Computed values

compound  space group  case  method  remark  result  lab value
V3NiN  No. 221  at the lattice parameters of V3PtN  BEEF-vdW  -  compression modulus 183 GPa  -
triiron boride (Fe3B)  No. 62  under uniaxial strain of +0.5% in the [001] direction  DFT-PBEsol  -  maximum first-shell B–neighbour separation r_max 2.478 Å; mean transverse strain ε_trans -0.137 %  -
MgCd2ZnO4  Pmm2  -  r2SCAN+D3(BJ)  -  hole conductivity effective mass (directional harmonic mean) 0.954 m0  -
Pt2Pd3Si4  P3m1  -  DFT-PBEsol  -  formation enthalpy -0.42 eV/atom  -
MnFe2Pb3  No. 65  -  DFT-r2SCAN  -  mean atomic volume 21.3 Å³/atom  -
Pb3S2Te  No. 186  -  MGGAC  -  average electron effective mass 1.09 m0  -
YTiNi  No. 62  at the lattice parameters of ScTiNi  DFT-PBEsol  -  density of states within about 0.4 eV of the Fermi energy 0.894 states/eV per atom; Hill shear modulus 33.44 GPa; VRH Young's modulus 93.28 GPa; Poisson's ratio (Hill) 0.395; speed of sound (longitudinal, polycrystalline) 5.379 km/s; polycrystalline transverse sound velocity 2.245 km/s  -
TiIr  No. 123  under uniaxial strain of -1.6% in the [110] direction  DFT-HSE06  -  mean atomic volume 14.7 Å³/atom  unstrained TiIr (P4/mmm): volume 15.21 Å³/atom (diffraction)
SrB2S4  No. 87  -  DFT-PBEsol  -  compression modulus 33 GPa  -
KLaHf2O6  No. 38  -  DFT-r2SCAN  -  hole conductivity effective mass (directional harmonic mean) 1.368 m0  -
WMo5  No. 164  -  MS2  -  calculated energy band gap 0.00 eV  -
TiSn3S6Se2  No. 5  +1.6% biaxial strain in (100), no Poisson relaxation  DFT-PBEsol  doubtful: the gap is so narrow that the bands may be crossed or inverted  calculated energy band gap 0.14 eV  -
Mn2PdAu3  No. 65  -  MGGAC  -  calculated energy band gap 0.00 eV  -
CuAuSn  No. 139  -  DFT-r2SCAN  -  unit-cell edge length a 4.120 Å; c-axis lattice parameter 12.79 Å; calculated density 11.60 g/cm3; mean nearest-neighbour distance 2.685 Å; shortest Au–neighbor distance in the first coordination shell 2.655 Å; maximum first-shell Au–neighbour separation r_max 2.929 Å  -
NiZn2Ga  No. 194  -  PET-OMat-S (machine-learned potential)  -  mean atomic volume 14.3 Å³/atom  -
RhCoRu2Ni2  No. 8  external pressure of 8 GPa  DFT-PBEsol  -  mean atomic volume 11.7 Å³/atom  -